Computed values

tetragonal BaTiO3, uniaxial strain ∥ [001]: -1.2%
functional: rigid-ion Morse (force field)
remark: doubtful
average volume per atom: 12.8 Å³ per atom
experimental value: unstrained BaTiO3 (P4mm): volume = 12.86 Å³/atom (diffraction)

Cu2O (space group Pn-3m), biaxially strained by +2.4% in the (110) plane, cell otherwise fixed
functional: PBE
calculated VBM–CBM gap: 0.35 eV
experimental value: unstrained Cu2O (Pn-3m): band gap = 2.17 eV (yellow series)

Ta3Nb3C2N4 (space group P-3m1)
functional: PBEsol
density of states N(E) averaged over approximately E_F ± 0.4 eV: 0.408 states/eV per atom

FeCoNi2 (space group Pmm2), uniaxial strain ∥ [001]: -1%
functional: PBE
magnetization M: 1.42 μB/atom

Nb6PtPd (space group P4/mmm), -1% biaxial strain parallel to (110)
functional: PBE
density of states N(E) averaged over approximately E_F ± 0.2 eV: 1.045 states/eV per atom
E_strain: 3.532 meV/atom
mean in-plane stress σ_∥ (positive = tensile): -2.746 GPa

ZnIn6SiN8 (space group P3m1)
functional: SevenNet-0 (machine-learned potential)
ΔH_f: -0.10 eV atom⁻¹

CrCoSeTe, nanosheet
functional: LDA
magnetization M: 0.36 μB/atom

PtAs2O6 (space group P-31m)
functional: PET-OMat-S (machine-learned potential)
lowest optical-branch frequency at the BZ center (negative for an imaginary mode): 129.0 1/cm

SrHfO3 (space group Cmcm), uniaxial strain ∥ [100]: -1%
functional: PBEsol
calculated VBM–CBM gap: 3.82 eV
experimental value: unstrained SrHfO3 (cubic perovskite, Pm-3m): band gap = 6.1 eV

AlBNP (space group P-6m2), -0.75% biaxial strain parallel to (0001)
functional: PET-OMat-S+D3(BJ) (machine-learned potential)
average volume per atom: 14.0 Å³ per atom

PbSiC2 (space group P3m1)
functional: PBEsol
remark: doubtful: the gap is so narrow that the bands may be inverted
hole effective mass (harmonic mean over directions): 0.203 m_e

Co2Ni3Cu2 (space group Cm)
functional: PET-OMat-S (machine-learned potential)
remark: without LO-TO splitting
ω_max(Γ): 272 1/cm

rutile GeO2 (space group P42/mnm), uniaxial strain ∥ [100]: +2%
functional: PBEsol+D3(BJ)
average volume per atom: 9.4 Å³ per atom
experimental value: unstrained GeO2 (P42/mnm): volume = 9.20 Å³/atom (diffraction)

LaOBiS2 (space group P4/nmm), uniaxial strain ∥ [110]: +1.5%
functional: r2SCAN+rVV10
electron band mass: 0.24 m_e

Fe3Co2Pt (space group P4/mmm)
functional: revTPSS
average volume per atom: 11.9 Å³ per atom

Pb2ZrTiO6 (space group P4mm)
functional: PBE+U
remark: doubtful: it includes the strain energy of another functional's geometry
energy per atom referenced to the Amm2 structure: -7.67 meV/atom

PbAl2ZrO6 (space group P4/mmm)
functional: r2SCAN
electron band mass: 0.75 m_e

LuAlO3 (space group I4/mcm)
functional: LDA (VWN)
calculated VBM–CBM gap: 3.92 eV

CdZnS2 (space group P3m1), -1.2% biaxial strain parallel to (10-10)
functional: revPBE
hole effective mass (harmonic mean over directions): 0.534 m_e
E_strain: 1.949 meV/atom
mean in-plane stress σ_∥ (positive = tensile): -1.114 GPa

Pb3Bi2 (space group P-3m1)
functional: PET-OMat-S (machine-learned potential)
remark: doubtful: it relaxed to a cell whose proportions differ from the given one's by over 8%
C44: 2.02 GPa

InAlSb2 (space group P-4m2)
functional: PBE
average volume per atom: 33.1 Å³ per atom

SnSi5 (space group I-4m2)
functional: LAK
electron band mass: 0.30 m_e

MgGeSi2As4 (space group I-4)
functional: PBE
density of states N(E) averaged over approximately E_F ± 0.2 eV: 0.233 states/eV per atom

KNaTiO3 (space group C2/c), uniaxial strain ∥ [010]: -1.5%
functional: PET-OMAD-S (machine-learned potential)
E_strain: 0.831 meV/atom
longitudinal stress in uniaxial tension (+) or compression (−): -1.323 GPa